First-principles data

| Crystal | Space group | Functional | Remark | Result | measured |
|---|---|---|---|---|---|
| A15 Ti3Ir | Pm-3n | LDA | - | energy of formation -0.60 eV per atom | - |
| delafossite cuprous ferrite | R-3m | B3LYP | - | energy of formation -1.35 eV per atom | formation enthalpy = -1.38 eV/atom (single crystal, 298 K) |
| hexagonal close-packed thulium | - | OFR2 | - | bulk modulus 48 GPa | bulk modulus = 44.4 GPa (300 K) |
| CsOs2O6 | Fd-3m | revPBE | - | net moment 0.00 μB per atom | - |
| orthorhombic SiP | Cmc21 | PET-MAD (a learned potential that was trained on r²SCAN), at its own relaxed structure and not DFT's | - | volume 21.5 Å³ per atom | volume = 20.64 Å³/atom (293 K, diffraction) |
| ilmenite-type magnesium titanate | - | PBE | - | energy of formation -2.95 eV per atom | formation enthalpy = -1572.6 kJ/mol, or -3.2598 eV/atom (geikielite, 298.15 K) |
| monoclinic cesium dihydrogen phosphate | P21/m | r²SCAN+rVV10 | - | volume 14.0 Å³ per atom | volume = 14.67 Å³/atom (diffraction) |
| scheelite-type CaMoO4 | I41/a | revPBE | - | electronic permittivity 3.73 | - |
| delta-cesium lead iodide | Pnma | LDA | - | lattice constant a 10.156 Å; lattice constant b 4.679 Å; lattice constant c 17.248 Å | a = 10.455, b = 4.801, c = 17.773 Å (powder X-ray diffraction, on the paper's own axes) |
| Zn2In2S5 | R3m | revPBE+D3 | - | energy of formation -0.63 eV per atom | - |
| potassium magnesium carbonate (K2Mg(CO3)2) | R-3m | rVV10 | - | calculated band gap 4.00 eV | - |
| wurtzite silver iodide | - | rVV10 | - | bulk modulus 30 GPa | bulk modulus = 24 GPa (B4, 295 K) |
| Tl3VS4 | I-43m | PBE+D3 | - | volume 26.4 Å³ per atom | volume = 26.41 Å³/atom (diffraction) |
| half-Heusler zirconium nickel tin | F-43m | PBEsol | - | calculated band gap 0.52 eV | band gap = 0.5 eV (half-Heusler, single crystal, angle-resolved photoemission spectroscopy) |
| huanzalaite (magnesium tungstate) | - | r2SCAN | - | static permittivity 13.1 | static permittivity = 18 (298 K, eps11 component, 5-500 kHz) |
| lime (calcium oxide) | - | r2SCAN | - | highest phonon at Γ with LO-TO splitting 563 cm⁻¹; LO phonon at Γ 563 cm⁻¹ | zone-centre LO phonon = 585 cm⁻¹ |
| B1 lanthanum monosulfide | - | BLYP | the same as without the splitting, since it is a metal in BLYP | highest phonon at Γ with LO-TO splitting 232 cm⁻¹ | - |
| ScF3 | Pm-3m | HSE06 | - | electronic permittivity 2.01 | - |
| perovskite NaOsO3 | - | PBE0 | - | isotropic shear modulus 105 GPa; isotropic Young's modulus 261 GPa; isotropic Poisson's ratio 0.246; elastic constant C11 305 GPa; elastic constant C12 77.4 GPa; elastic constant C13 147 GPa | - |
| Heusler Pd2HfAl | Fm-3m | HSE06 | - | lattice constant a 6.393 Å | a = 6.373 Å (polycrystal, powder X-ray diffraction) |
| Tl4CdI6 | P4/mnc | HSE06+D3 | - | volume 35.2 Å³ per atom | volume = 37.20 Å³/atom (293 K, diffraction) |
| rock-salt lead telluride | Fm-3m | PBE+D3 | - | volume 33.9 Å³ per atom | volume = 29.18 Å³/atom (diffraction) |
| C14 LaOs2 | - | BLYP | - | net moment 0.00 μB per atom | - |
| C14 TaMn2 | - | BLYP | - | spin moment of Ta 0.03 μB; spin moment of Mn 1.06 μB | - |
| praseodymium hexaboride (PrB6) | Pm-3m | vdW-DF3-opt2 | 4f levels left out | calculated band gap 0.00 eV | - |
| 8H hexagonal perovskite LiBa4Ta3O12 | - | HSEsol | - | lattice constant a 5.739 Å; lattice constant c 18.957 Å | a = 5.802, c = 19.085 Å (8H perovskite) |
| inverse spinel magnesium indium sulfide | Imma | revPBE | - | isotropic shear modulus 25.4 GPa; isotropic Young's modulus 66.9 GPa; isotropic Poisson's ratio 0.317 | - |
| YBCO (Ba2YCu3O7) | - | PBE | - | volume 13.6 Å³ per atom | volume = 13.24 Å³/atom (diffraction) |
| CsCl-type ammonium chloride | P-43m | B3LYP | - | elastic constant C33 42.6 GPa; elastic constant C44 7.9 GPa; elastic constant C66 7.9 GPa | - |
| Fe2MnGa | Fm-3m | vdW-DF2 | - | energy of formation 0.05 eV per atom | - |
| diamond cubic Si | Fd-3m | vdW-DF3-opt2 | - | lattice constant a 5.451 Å | a = 5.43 Å (298 K) |
| K4Si23 clathrate | - | LDA | - | volume 19.6 Å³ per atom | volume = 20.24 Å³/atom (diffraction) |